Calculated properties

Q: What does r²SCAN give for a neutral zinc-site vacancy (V<sub>Zn</sub>) in LiNbO3-type zinc metastannate (R3c)?
A: The change in net magnetic moment per vacancy is 1.99 μ_B.

Q: What does r²SCAN give for Rb<sub>2</sub>In<sub>2</sub>B<sub>2</sub>P<sub>4</sub>O<sub>16</sub>(OH)<sub>2</sub> (P-1)?
A: The optical dielectric constant calculated with r2SCAN is 2.59.

Task: estimate the r²SCAN+rVV10 result for the (110) surface of BaCuTe2 (P4/nmm).
Answer: specific surface energy 0.45 J/m^2

Task: estimate the r²SCAN result for CrAl<sub>3</sub> (I4/mmm).
Answer: V/N 14.7 A^3/atom

Q: What does RPA, on RPBE's structures give for the Hf<sub>2</sub>CuSi<sub>2</sub>(001) surface (C2/m)?
A: The ΔE<sub>ads</sub> of CO at the RPA level is -0.89 eV.

Task: estimate the HSE result for ReAlGe (I4mm).
Answer: p-type Fermi surface complexity factor calculated with the HSE06 hybrid functional 2.3, m<sub>h</sub>* in the lightest direction (HSE06) 0.20 m_e, largest principal hole effective mass (HSE06) 7.36 m_e, minimum vertical separation between the two highest valence bands near the VBM (HSE06) 1.01 eV, assured hole Fermi surface complexity factor (HSE06) 2.3 and assured valence-band density of states effective mass at the HSE06 level 0.52 m_e

Task: estimate the r²SCAN result for RbBi<sub>3</sub>O<sub>4</sub>I<sub>2</sub> (Amm2).
Answer: shear modulus of elasticity 20 GPa and E 51 GPa

Task: estimate the r²SCAN+rVV10 result for xilingolite (Pb<sub>3</sub>Bi<sub>2</sub>S<sub>6</sub>).
Answer: V/N 26.2 A^3/atom
In the lab, Pb3Bi2S6 (Cmcm) shows a volume of 25.89 Å³/atom (diffraction).

Q: What does r²SCAN give for the HfNi<sub>4</sub>Pd(111) surface (F-43m)?
A: The specific surface energy is 2.31 J/m^2.

Task: estimate the GGA-PBEsol result for ThRu3Si2 (P6/mmm).
Answer: ρ<sub>calc</sub> 10.18 g/cm^3, energy above the convex hull of competing phases 47 meV per atom and DOS at E<sub>F</sub> 0.68 per eV per atom

Task: estimate the r²SCAN+rVV10 result for Na<sub>6</sub>MnTe<sub>4</sub> (P6<sub>3</sub>mc).
Answer: E<sub>form</sub> -1.02 eV per atom

Task: estimate the r²SCAN result for RuNbO<sub>4</sub> (C2/m).
Answer: B<sub>0</sub> 222 GPa